Ba7 La1 Si16 (No. 164) was studied in r2SCAN+rVV10, where its shear modulus equals 45 GPa and its Young's modulus equals 108 GPa.

Within r2SCANh, N2 O4 Ta2 Ti1 (No. 2) is found to have an electronic permittivity of 7.12, a lowest optical vibration at Γ of 98 cm⁻¹ and a highest vibration at Γ, with the longitudinal shift of 849 cm⁻¹.

Within r²SCAN, the (103) facet of Ge1 In2 Te3 (No. 71) is found to have a surface energy of 0.21 J/m².

Ba3 Na1 O2 (No. 59) was studied in r²SCAN, where its shear modulus equals 3 GPa and its Young's modulus equals 8 GPa.

The (111) facet of Cu2 O1 (No. 224) was studied in r²SCAN, where its ionization potential equals 5.01 eV. Experimentally, it has an ionisation energy of 5.78 eV ((111) face, 90 K, 6 eV laser photoemission).

CaCoGe (P4/nmm) was studied in r²SCAN, where its largest atomic moment equals 1.30 μB, its magnetisation equals 0.00 T, its size of the spin polarisation at Fermi level equals 0.00 % and its lead of parallel spins over the best other order equals -52 meV per magnetic atom.

Ga1 Mn1 O8 V2 (No. 2) was studied in r2SCAN+U, where its lowest optical vibration at Γ equals 92 cm⁻¹.

Within G₀W₀@r2SCAN, wurtzite-derived ZnSiN$_2$ is found to have a least direct gap by G0W0 from r2SCAN of 5.55 eV and an excess of the least direct gap over the band gap by G0W0 from r2SCAN of 0.32 eV.

Within r²SCAN, P2 Ru2 Th1 (No. 154) is found to have a shear modulus of 69 GPa and a Young's modulus of 183 GPa.

Ge1 In2 Te1 (No. 122) was studied in r2SCAN+rVV10, where its volume equals 32.2 Å³ per atom.

Within r²SCAN, orthorhombic BaSi$_2$ (temperature: 300) is found to have a lattice thermal conductivity along c at 300 K by the Boltzmann equation in r2SCAN of 1.45 W/(m K). In experiments on BaSi2 (Pnma), the thermal conductivity is 1.55 W/(m K) (293 K).

CsHgInSe3 (C2/c) was studied in r²SCAN, where its volume equals 34.0 Å³ per atom.

Within r2SCAN+U, Al2 Mg1 Mn1 O6 (No. 146) is found to have a formation energy of -2.85 eV per atom.

Within G₀W₀@r2SCAN, Ca1 Mg2 P2 (No. 164) is found to have a calculated band gap by G0W0 to which the spectrum is moved of 2.63 eV and a calculated band gap by G0W0 of 2.63 eV.

Au1 O3 Sr2 (No. 12) was studied in r2SCAN with independent particles and HSE06's gap, where absorption reaches 1 per μm (remark: by direct transitions alone, 0.05 eV above the indirect gap), where its photon energy at which absorption reaches 1 per μm equals 2.17 eV.

Within a fit to the RPA's screening (on r2SCAN's bands), Be1 Se1 Te2 Zn2 (No. 36) is found to have an inverse range of the screening of 1.21 Å⁻¹.

Within r2SCAN+U+rVV10, Br4 Mg1 Mn1 Pb2 S2 (No. 14) is found to have a net magnetic moment of 0.00 μB per atom.

Within HSE06, Li2 Se2 Si1 Sr1 Te2 (No. 42) is found to have a calculated least direct gap of 2.00 eV.

Within HSEsol, of the electrons alone, at long wavelengths, Al3 As8 Ga5 (No. 81) is found to have a birefringence of 0.005 and a refractive index of 3.117.

Within r2SCAN+D4, Se1 Si1 (No. 36) is found to have a lattice thermal conductivity in r2SCAN with dispersion forces at 300 K in the best direction of 15.1 W/(m K).

Ge1 Si4 Sn1 (No. 164) was studied in HSE06, where its calculated least direct gap equals 0.75 eV.

As10 Co5 Ni5 Sc5 Ti1 Zr4 (No. 160) was studied in r²SCAN, where its bulk modulus equals 144 GPa.

Cu2 Hf1 Se3 (No. 12) (temperature: 600, bands: hse06, carriers: holes, doping: 19) was studied in r2SCAN's bands fitted to HSE06's (with spin-orbit coupling), where its band gap of the bands used, in HSE06 with spin-orbit coupling equals 1.15 eV.

As2 Cu1 Ga3 Te2 (No. 115) was studied in perturbation theory (r2SCAN), where its electronic permittivity, as AMSET was given it equals 12.2.

Cu3 Ge3 Li3 Mg2 (No. 44) was studied in r2SCAN+rVV10, where its net magnetic moment equals 0.00 μB per atom.

As1 Li1 O5 Si1 (No. 150) was studied in r²SCAN, where its net magnetic moment equals 0.00 μB per atom.

Within r2SCAN+rVV10, Cs2Cd5Sb4 (Cmcm) is found to have a density of 6.19 g/cm³, an energy above competing phases of -28 meV/atom and a cohesive energy of 2.14 eV/atom.

H2 Ni1 Pt3 (No. 166) was studied in r²SCAN, where its calculated band gap equals 0.00 eV.

Within r2SCAN+rVV10, Ba6 Bi3 F8 Sr1 (No. 123) is found to have a shear modulus of 21 GPa and a Young's modulus of 54 GPa.

SrCrO4 (P21/c) was studied in r²SCAN, where its bulk modulus equals 61 GPa.

Hf3ON (Fddd) was studied in PBEsol, where its volume equals 13.6 Å³ per atom.

The (110) facet of Al2 C1 O1 (No. 122) was studied in r²SCAN, where its surface energy equals 2.05 J/m².